Within r²SCAN, ordered Cd₀.₂Hg₀.₄Zn₀.₄S (Imm2, #44) is found to have an electron effective mass m* of 0.12 m_e.

Within PBEsol, ordered Mg₂Sn₀.₅Si₀.₅O₄ (P3m1, #156) (uniaxially strained by +1.5% along [0001], zero transverse strain) is found to have a calculated smallest direct gap of 2.815 eV.

Within PBEsol, AuCo₂ (I4/mmm, #139) is found to have a magnetization M of 1.15 Bohr magnetons per atom.

Within PBE+D3(BJ), Hf₃S₄Se₂ (P3̄m1, #164) is found to have a formation energy per atom of -1.57 eV atom⁻¹.

TiO₂(B) (C2/m, #12) (+2.4% [010] uniaxial strain) was studied in PBE, where its longest O–neighbour distance in the first coordination sphere equals 2.144 Å and its average lateral strain equals -0.706 %.

Within PBEsol, Nb₃Li₂S₆Te (Amm2, #38) is found to have a mean density of states in a window of roughly ±0.4 eV centred on E_F of 0.329 states/eV per atom.

4H-MnBaO₃ (biaxially strained by +1.5% in the (112̄0) plane) was studied in PBEsol (remark: not the ground state), where its V/N equals 12.8 Å³ per atom. In the lab, unstrained MnBaO3 (R-3m) shows a volume of 12.93 Å³/atom (diffraction).

Within WC, double perovskite WCuSr₂O₆ is found to have a largest local magnetic moment (spin contribution) of 0.000 Bohr magnetons. In experiments on it, the ordered moment is 0.57 μB (for Cu, 3 K, high-flux neutron powder diffraction).